Simulation summary

## SmCuAl3 (P4/nmm)
r²SCAN results
incompressibility: 91 GPa

## Zr₄Ni₄SnGe₃ (P4̄3m, No. 215)
r2SCAN+rVV10 results
magnetization M: 0.0 μ_B/atom

## LuAgI₄ (P2/c, No. 13), (1 0 0) surface
r²SCAN results
ionization energy: 6.6 eV

## HfZr₂N₃ (P3̄m1, No. 164)
r²SCAN results
rigidity modulus: 161 GPa
E: 403 GPa

## RbAl7O2N6 (Cmc21)
G0W0@r2SCAN results
computed G₀W₀ quasiparticle band gap: 5.83 eV

## Ni3SiP12 (R-3)
r²SCAN results
computed E_gap: 0.0 eV

## NaGdI4 (P2/c)
PBEsol ΔSCF, scaled to measurement results
predicted lowest Ce³⁺ 4f → 5d excitation energy: 3.37 eV

## Sc2AlN3 (C2/m)
r²SCAN results
magnetization M: 0.0 μ_B/atom

## La2Mo3O12 (C2/c), interstitial Cu
r2SCAN, against HSE06's band edges results
donor energy level below the bottom of the conduction band: 0.77 eV
ionisation energy of the defect's deepest level with respect to the closer band edge: 2.41 eV
acceptor transition level relative to the valence band maximum: 4.46 eV

## CuTaW3O12 (P-1)
HSE results
heat of formation: -2.1 eV per atom

## NaMn₂FeO₆ (C2/m, No. 12)
r2SCAN+U results
incompressibility: 69 GPa

## SrAgAsO4 (Cmcm)
HSE results
magnetization M: 0.0 μ_B/atom